Hg3Se2Cl2 (I213); r2SCAN; average volume per atom: 27.7 A^3/atom [experimental value: volume = 26.56 Å³/atom (diffraction)]
MnOBr (R-3, rhombohedral); PBE; largest atom-resolved magnetic moment: 3.07 μ_B; magnetic polarization J: 0.00 T; energy of the lowest non-ferromagnetic order relative to the ferromagnetic state: -81.6 meV per magnetic atom